Q: What does r2SCAN give for TaVO5 in I4mm?
A: The calculated band gap is 0.39 eV.

Experimentally, unstrained WSe2 (2H, P63/mmc) has a band gap of 1.3 eV (time-resolved ARPES).
Task: estimate the HSE03 result for 2H-tungsten diselenide (-1.5% biaxial strain in the (0001) plane).
Answer: calculated band gap 1.21 eV